DFT results

At the PET-OMat-S (machine-learned potential) level, Bi2CeLi3 (P-3m1, trigonal) shows a volume per atom of 24 A^3/atom. Measurements on it find a volume of 23.63 Å³/atom (200 K, diffraction).

According to r²SCAN, rutile VO2 (P42/mnm) has a volume per atom of 10 A^3/atom. Experimentally, it has a volume of 9.77 Å³/atom (diffraction).

At the LDA level, As2BiCd2SbSn2 (C2, monoclinic) shows a volume per atom of 31 A^3/atom.

At the HSE06 level, MoRh2 (Cmcm, orthorhombic) shows a volume per atom of 14 A^3/atom.

At the MACE-MPA-0 (machine-learned potential) level, Cu2Al3 (P-3m1) shows a volume per atom of 15 A^3/atom.

At the r2SCAN+rVV10 level, Hg2STe (P-4m2, tetragonal) (+1% biaxial strain in the (001) plane) shows a volume per atom of 30 A^3/atom.

At the optB88-vdW level, GaHfPt2 (P63/mmc, hexagonal) shows a volume per atom of 17 A^3/atom.

At the r²SCAN level, In2Al3N5 (I-4m2) shows a volume per atom of 12 A^3/atom.

According to r²SCAN, As3AuBa3Pt2 (R32, rhombohedral) has a volume per atom of 27 A^3/atom.

At the r²SCAN level, Ga3InP2Sb2 (C2, monoclinic) shows a volume per atom of 26 A^3/atom.

According to PET-OMat-S (machine-learned potential), GeV7 (Pm-3, cubic) has a volume per atom of 14 A^3/atom.

According to optB86b-vdW, IrTi (Cmmm, orthorhombic) (+1.5% biaxial strain in the (001) plane) has a volume per atom of 15 A^3/atom. Experimentally, unstrained IrTi (P4/mmm) has a volume of 14.74 Å³/atom (diffraction).

According to r²SCAN, Ta3W2Ni (P4/mmm) has a volume per atom of 16 A^3/atom.

According to r2SCAN+D3(BJ)-ATM, Cu2ZnIn2Se5 (Cm) has a volume per atom of 24 A^3/atom.

According to r2SCAN+rVV10, Ca3O6W (C2/m, monoclinic) has a volume per atom of 13 A^3/atom. In the lab, Ca3O6W (P21/c) shows a volume of 12.91 Å³/atom (diffraction).

At the r²SCAN level, BiCuO8W2 (P1, triclinic) (-0.5% biaxial strain in the (001) plane) shows a volume per atom of 13 A^3/atom. Experiment gives unstrained BiCuO8W2 (P1) a volume of 13.12 Å³/atom (diffraction).

At the r²SCAN level, AlLiMg2Se4 (I-4, tetragonal) shows a volume per atom of 25 A^3/atom.

At the PBEsol level, Ca8GeP2Sn (I4/mmm, tetragonal) shows a volume per atom of 29 A^3/atom.

According to HSE06, AlCoGe (P4/nmm, tetragonal) has a volume per atom of 14 A^3/atom.

At the PBE0 level, O8Sn2TiV (Immm, orthorhombic) shows a volume per atom of 11 A^3/atom.

According to r²SCAN, NaSe (Cmce, orthorhombic) (remark: doubtful: it relaxed to a cell whose proportions differ from the given one's by over 8%) has a volume per atom of 25 A^3/atom.

According to PBEsol, Cd2SeTe3Zn2 (Amm2, orthorhombic) has a volume per atom of 29 A^3/atom.

According to r²SCAN, B4YZr (Immm, orthorhombic) has a volume per atom of 11 A^3/atom.

According to SCAN, C2N3V2W3 (P-6m2, hexagonal) has a volume per atom of 10 A^3/atom.

At the PBEsol level, NSc2 (P-3m1, trigonal) shows a volume per atom of 16 A^3/atom.

At the LDA level, Ga2SeTe2 (Imm2, orthorhombic) shows a volume per atom of 28 A^3/atom.

According to PBEsol, GaInO8W2 (Imm2, orthorhombic) (at 1.5 GPa) has a volume per atom of 11 A^3/atom.

At the r²SCAN level, S7TeZr4 (R3m, rhombohedral) shows a volume per atom of 25 A^3/atom.

According to r2SCAN+D3(BJ), Mo2SeTe3 (Pm, monoclinic) has a volume per atom of 25 A^3/atom.

At the PBEsol level, As3B2Ga4Sb3 (P3m1, trigonal) shows a volume per atom of 22 A^3/atom.

According to r2SCAN+SOC, HfSiTi (Ima2, orthorhombic) has a volume per atom of 17 A^3/atom.

At the r²SCAN level, AgAlSe2 (P3m1, trigonal) (+0.5% uniaxial strain along [1-100]) shows a volume per atom of 21 A^3/atom. Measurements on unstrained AgAlSe2 (I-42d) find a volume of 23.83 Å³/atom (diffraction).